Computed values

[rev-vdW-DF2] WSe2 in P63/mmc, 2H polytype: lattice constant a = 3.302 Å, lattice constant c = 13.099 Å
[GGA-PBEsol] 1T-NiTe2 in P-3m1 (remark: without dispersion, so weakly bound layers or chains may lie too far apart): lattice constant a = 3.833 Å, lattice constant c = 5.144 Å [experiment: a = 3.854 Å (CdI2 type)]
[GGA-PBEsol] B2 YCd in Pm-3m: lattice constant a = 3.690 Å [experiment: a = 3.719 Å (diffraction)]
[r2SCAN+rVV10] indium-doped Hf0.5Zr0.5O2 in the polar Pca2_1 phase, In on 18.8% of cation sites with compensating V_O on 4.69% of O sites, stress-free, one quasi-random Hf13Zr13In6O61 cell (remark: not checked against measurements; the polar phase is strongly distorted; a more distorted form of the stress-free polar phase is lower): lattice constant a = 5.205 Å, lattice constant b = 5.084 Å, lattice constant c = 5.091 Å
[GGA-PBEsol] anatase-phase TiO2 with 2 Al substituted for Ti and 1 O atom removed in a cell of 16 formula units, one quasi-random cell, stress-free, space group P1, the ideal anatase cell's axes a ≤ b (remark: not checked against measurements): lattice constant a = 3.732 Å, lattice constant b = 3.778 Å, lattice constant c = 9.571 Å, volume per formula unit = 33.74 Å³, largest deviation of a cell angle from 90° = 0.4 degrees
[DFT-LDA] wurtzite Al0.75Sc0.25N containing 8.33 at.% yttrium relative to total cations, (0001) film at 0% biaxial strain, one quasi-random Al32Sc12Y4N48 cell (remark: not checked against measurements): lattice constant a = 3.266 Å, lattice constant c = 4.962 Å
[GGA-PBEsol] rock salt AlN with Si on 18.8% of the cation sites and compensating vacancies on 6.25% of the cation sites, stress-free, one quasi-random Al36Si9N48 cell (remark: not checked against measurements): lattice constant a = 4.015 Å
[DFT-LDA] polar orthorhombic (Pca21) ZrO2 with Ce on 12.5% of the cation sites, with the dopants filling adjacent cation planes in turn, normal to the polar phase's a axis, stress-free, Zr28Ce4O64 cell: lattice constant a = 5.249 Å, lattice constant b = 5.069 Å, lattice constant c = 5.080 Å
[GGA-PBEsol] a (110) superlattice of perovskite SrTiO3 and LaAlO3, 2 and 2 cation planes in turn, stress-free, space group P2/m, pseudocubic axes a ≤ b (remark: not checked against measurements): lattice constant a = 3.833 Å, lattice constant b = 3.836 Å, lattice constant c = 3.838 Å, volume per formula unit = 56.43 Å³, mean bond angle at the anions that join octahedra = 168.8 degrees, largest deviation of a cell angle from 90° = 0.1 degrees
[GGA-PBEsol] zinc blende GaN with Ca on 25% of the cation sites and Hf on 25% of the cation sites, stress-free, one quasi-random Ga24Ca12Hf12N48 cell (remark: not checked against measurements): lattice constant a = 4.785 Å
[r2SCAN+rVV10] layered hexagonal Al0.75Sc0.25N doped with 16.7 cat% Y, held flat, clamped to the wurtzite phase's (0001) plane at -3% biaxial strain, one quasi-random Al28Sc12Y8N48 cell (remark: not checked against measurements): lattice constant a = 3.251 Å, lattice constant c = 4.755 Å
[DFT-LDA] rutile-type TiO2 with 2 substitutional Sc on the Ti sublattice and 1 vacancy on the O sublattice per 8-formula-unit cell, lowest arrangement found, (001) film at 0% biaxial strain, space group Imm2, the ideal rutile cell's axes a ≤ b (remark: not checked against measurements): lattice constant a = 4.598 Å, lattice constant b = 4.598 Å, lattice constant c = 3.025 Å, volume per formula unit = 31.92 Å³, largest deviation of a cell angle from 90° = 3.3 degrees
[HSE] wurtzite AlN with Mg on 25% of the cation sites and Hf on 25% of the cation sites, with the dopants confined to every second basal plane, stress-free, Al24Mg12Hf12N48 cell (remark: not checked against measurements): lattice constant a = 3.301 Å, lattice constant c = 5.134 Å
[DFT-LDA] rocksalt-structured MgO, (001) film at +1% biaxial strain, space group I4/mmm, pseudocubic axes a ≤ b (remark: not checked against measurements): lattice constant a = 4.203 Å, lattice constant b = 4.203 Å, lattice constant c = 4.138 Å, volume per formula unit = 18.28 Å³
[DFT-LDA] MgO in the rock-salt structure with Be occupying 12 of the 16 Mg sites in the cell, lowest arrangement found, stress-free, space group I4132, pseudocubic axes a ≤ b ≤ c (remark: not checked against measurements; the rock-salt cell is probably only metastable; the structure is a saddle, not a minimum): lattice constant a = 3.753 Å, lattice constant b = 3.753 Å, lattice constant c = 3.753 Å, volume per formula unit = 13.21 Å³
[r²SCAN] Hg in Im-3m (remark: the lattice has imaginary phonons at 295 K in one or more functionals): lattice constant a = 3.773 Å